Simulation summary

ordered Sn<sub>0.5</sub>Si<sub>0.25</sub>Ge<sub>0.25</sub>O<sub>2</sub> [Immm] by DFT (PBEsol) → lattice parameter a 6.019 Å, b lattice parameter 6.367 Å, lattice parameter c 6.491 Å, volumetric mass density 6.224 g/cm3, average nearest-neighbor distance 1.863 Å, mean interatomic distance between tin and its 6 nearest neighbouring atoms 2.045 Å
rocksalt aluminum nitride, C<sub>N</sub>, doped with 6.25% carbon by DFT (PBEsol) → lattice parameter a 4.059 Å, average distance from the dopant site to its 6 nearest neighbors 2.028 Å, change in cell volume per atom 1.082 %
tetragonal rutile stannic oxide, P<sub>O</sub>, +2% biaxial strain in the (001) plane, 1/16 doping by DFT (PBEsol) → lattice parameter a 4.857 Å, lattice parameter c 3.273 Å, average distance from the dopant site to its 3 nearest neighbors 2.392 Å, change in cell volume per atom 2.946 %
chromium oxybromide [Pmmn] by rev-vdW-DF2 → lattice parameter a 3.286 Å, b lattice parameter 3.852 Å, lattice parameter c 8.237 Å; vs experiment: a = 3.232, b = 3.863, c = 8.36 Å (diffraction, on the paper's own axes)
ordered Zr<sub>0.5</sub>Ti<sub>0.5</sub>Te<sub>2</sub> [P2/m], Al<sub>Ti</sub>, 1/4 substitution by PBE+D3(BJ) → lattice parameter a 6.429 Å, b lattice parameter 3.827 Å, lattice parameter c 6.643 Å, average distance from the dopant site to its 6 nearest neighbors 2.798 Å, change in cell volume per atom 1.726 %
Zr<sub>4</sub>C<sub>3</sub>N [R-3m], O<sub>N</sub>, 1/4 substitution by DFT (PBEsol) → lattice parameter a 3.291 Å, lattice parameter c 32.12 Å, average distance from the dopant site to its 6 nearest neighbors 2.375 Å, change in cell volume per atom 0.100 %
ordered Cd<sub>0.5</sub>Zn<sub>0.5</sub>S [P3m1], Mg<sub>Zn</sub>, 1/9 substitution by r2SCAN meta-GGA → lattice parameter a 3.980 Å, lattice parameter c 6.586 Å, average distance from the dopant site to its 4 nearest neighbors 2.467 Å, change in cell volume per atom 0.773 %
ordered Ga<sub>0.5</sub>Al<sub>1.5</sub>O<sub>3</sub> [R3], Si<sub>Al</sub> (site 3 of 3), doped with 8.33% silicon by DFT (PBEsol) → lattice parameter a 4.851 Å, lattice parameter c 13.16 Å, average distance from the dopant site to its 6 nearest neighbors 1.828 Å, change in cell volume per atom 1.098 %
manganese diboride [P6/mmm], Co<sub>Mn</sub>, 1/8 substitution by DFT (PBEsol) → lattice parameter a 2.987 Å, lattice parameter c 2.866 Å, average distance from the dopant site to its 12 nearest neighbors 2.235 Å, change in cell volume per atom -0.538 %
ordered Mg<sub>0.75</sub>Zn<sub>0.25</sub>O [Pm-3m], N<sub>O</sub> (next to 4 Mg and 2 Zn), doped with 3.12% nitrogen by DFT (PBE) → lattice parameter a 4.273 Å, average distance from the dopant site to its 6 nearest neighbors 2.113 Å, change in cell volume per atom 0.051 %
Li<sub>3</sub>Ag intermetallic [P6<sub>3</sub>/mmc], Cu<sub>Li</sub>, 1/18 substitution by DFT (PBEsol) → lattice parameter a 5.627 Å, lattice parameter c 4.603 Å, average distance from the dopant site to its 12 nearest neighbors 2.748 Å, change in cell volume per atom -3.113 %
hafnium ruthenium iridium oxide (HfRu<sub>2</sub>IrO<sub>8</sub>) [Immm] by DFT (PBEsol) → lattice parameter a 6.191 Å, b lattice parameter 6.476 Å, lattice parameter c 6.552 Å
Bi<sub>3</sub>SbTe<sub>6</sub> [Pm] by PBE+D3(BJ) → lattice parameter a 7.547 Å, b lattice parameter 4.353 Å, lattice parameter c 10.35 Å, volumetric mass density 7.625 g/cm3, average nearest-neighbor distance 3.065 Å, interaxial angle β in the conventional cell 104.0 degrees
ordered Hf<sub>0.5</sub>Ti<sub>0.5</sub>SSe [Pm], Bi<sub>Se</sub> (next to 1 Hf and 2 Ti), 1/8 substitution by PBE+D3(BJ) → lattice parameter a 5.955 Å, b lattice parameter 3.522 Å, lattice parameter c 6.156 Å, average distance from the dopant site to its 3 nearest neighbors 3.016 Å, change in cell volume per atom 1.222 %
LiSbSn2O6 [R3] by DFT (PBE) → lattice parameter a 5.630 Å, lattice parameter c 14.17 Å
NaO<sub>3</sub>Br [P2<sub>1</sub>3] by r2SCAN meta-GGA → lattice parameter a 6.653 Å, volumetric mass density 3.403 g/cm3; vs experiment: a = 6.711 Å (gamma-irradiated to 22.49 Mrad, X-ray symmetric focusing camera), density 3.34 g/cm³ (290.7 K)
titanium tantalum niobium carbide (TiTaNb<sub>2</sub>C<sub>4</sub>) [P4mm] by r2SCAN meta-GGA → lattice parameter a 3.143 Å, lattice parameter c 8.880 Å
scandium aluminum tantalum oxide (ScAlTa<sub>2</sub>O<sub>8</sub>) [Imm2], F<sub>O</sub> (site 1 of 4), 1/24 substitution by DFT (PBE) → lattice parameter a 6.710 Å, b lattice parameter 6.644 Å, lattice parameter c 6.162 Å, average distance from the dopant site to its 3 nearest neighbors 2.184 Å, change in cell volume per atom 0.550 %
ordered NaZnAs<sub>0.5</sub>Sb<sub>0.5</sub> [P4mm] by DFT (PBEsol) → lattice parameter a 4.257 Å, lattice parameter c 7.251 Å
magnesium zinc oxide (MgZn<sub>2</sub>O<sub>3</sub>) [P3m1], Al<sub>Zn</sub> (site 3 of 4), 1/12 substitution by DFT (PBE) → lattice parameter a 3.290 Å, lattice parameter c 15.75 Å, average distance from the dopant site to its 4 nearest neighbors 1.817 Å, change in cell volume per atom -0.181 %
α-sodium iridate, Al<sub>Ir</sub>, doped with 25% aluminum by DFT (PBEsol) → lattice parameter a 5.382 Å, b lattice parameter 9.325 Å, lattice parameter c 5.599 Å, average distance from the dopant site to its 6 nearest neighbors 1.966 Å, change in cell volume per atom -2.320 %
cubic BaSnO3 [Pm-3m] by DFT (PBE) → lattice parameter a 4.189 Å; vs experiment: a = 4.119 Å (cubic perovskite, XRD)
beta-silicon nitride [P6<sub>3</sub>/m], Sb<sub>Si</sub>, 1/12 substitution by DFT (PBEsol) → lattice parameter a 7.711 Å, lattice parameter c 2.972 Å, average distance from the dopant site to its 4 nearest neighbors 2.040 Å, change in cell volume per atom 4.167 %
Ti<sub>2</sub>CN [R-3m], O<sub>C</sub>, doped with 14.3% oxygen by DFT (PBEsol) → lattice parameter a 3.001 Å, lattice parameter c 14.72 Å, average distance from the dopant site to its 6 nearest neighbors 2.188 Å, change in cell volume per atom -0.204 %